We ran HSEsol on a freestanding sheet of Li$_2$H$_6$PtO$_6$ (space group P-3, #147) (number of layers: 2) and found that its calculated E$_g$^dir is 4.759 eV.
We ran HSE on the (001) surface of BaSn2O3 (space group Imma) (5.1 Å film) and found that its calculated E$_g$^dir is 2.129 eV.
We ran vdW-DF-C09 on a (11-20)-oriented film of RbBS$_2$ (approximately 8 Å thick, with Cs on the outermost Rb sites) and found that its calculated E$_g$^dir is 2.669 eV.
We ran rVV10 on a freestanding sheet of tin monoarsenide (space group R3m, #160) (number of layers: 2) and found that its calculated E$_g$^dir is 0.495 eV.
When a (010) slab of ZnNaKO$_2$ (space group C2/c, #15) (9.6 Å thick) is calculated with HSE, the calculated E$_g$^dir is 2.450 eV.
When a (010) slab of Na$_3$Sr$_2$CaSb$_2$Bi (space group Amm2, #38) (20.9 Å thick) is calculated with HISS, the calculated E$_g$^dir is 1.004 eV.
We ran r2SCAN+D3(BJ) on a sheet of PdP2S6 (space group C2) (2 layers) and found that its calculated E$_g$^dir is 1.030 eV.
When a (110) slab of ZnMg$_5$O$_6$ (space group P-4m2, #115) (4.0 Å thick) is calculated with r²SCAN, the calculated E$_g$^dir is 1.941 eV.
When a (100) slab of Cs$_2$SbOF$_5$ (space group I4mm, #107) (6.3 Å thick) is calculated with HISS, the calculated E$_g$^dir is 6.185 eV.
When a (010) slab of wurtzite-stannite ZnAg$_2$SiS$_4$ (13.8 Å thick) is calculated with HSE, the calculated E$_g$^dir is 2.696 eV. Experiment gives bulk ZnAg2SiS4 (Pc) an optical gap of 3.28 eV (at an unstated temperature, by diffuse reflectance spectroscopy).
We ran HSE on BiMgS$_2$Br (space group C2/m, #12) and found that its calculated E$_g$^dir is 3.133 eV.
When a (100) slab of CdNa$_2$SiSe$_4$ (space group I-42m, #121) (11.2 Å thick) is calculated with HSE, the calculated E$_g$^dir is 3.007 eV.
We ran PBEsol+D3 on Al$_2$B$_4$N$_5$P (space group R3, #146) and found that its calculated E$_g$^dir is 1.643 eV.
We ran rev-vdW-DF2 on a sheet of HfSn2S2Se4 (space group C2/m) (2 layers) and found that its calculated E$_g$^dir is 0.720 eV.
We ran r2SCAN+rVV10 on Mg$_2$K$_2$Si$_2$O$_7$ (space group P-31m, #162) and found that its calculated E$_g$^dir is 6.105 eV.
When ZnHg$_2$MgS$_4$ (space group R3m, #160) is calculated with AM05, the calculated E$_g$^dir is 0.771 eV.
We ran WC on a (100) slab of bismuth triselenide (space group P2$_1$/m, #11) (7.2 Å thick) and found that its calculated E$_g$^dir is 1.111 eV. As measured, Bi2Se3 (layered, ambient-pressure phase, R-3m) has a band gap of 0.16 eV (optical).
When the (010) surface of CdZnS2 (space group Cm) (9.8 Å film) is calculated with HSE, the calculated E$_g$^dir is 2.923 eV.
We ran r²SCAN on In3AlN4 (space group R-3m) and found that its calculated E$_g$^dir is 1.332 eV.
We ran HSE06@PBE on a (001)-oriented film of AgCsCl$_2$ (approximately 11 Å thick, with Au on the outermost Ag sites) and found that its calculated E$_g$^dir is 2.761 eV.
When a (100) slab of Ag$_2$NaCl$_3$ (space group I4/mmm, #139) (9.7 Å thick) is calculated with HSE, the calculated E$_g$^dir is 3.002 eV.
When a (110) film of Cs2Ga2As2O (about 8 Å thick (on the ordered crystal's own axes)) is calculated with r²SCAN, the calculated E$_g$^dir is 1.743 eV.
When a (11-20) slab of SnCaTeO$_6$ (space group P312, #149) (5.3 Å thick) is calculated with HSE, the calculated E$_g$^dir is 3.351 eV.
When a (100) slab of Si$_7$C (space group I-42m, #121) (7.8 Å thick) is calculated with HSE, the calculated E$_g$^dir is 0.210 eV.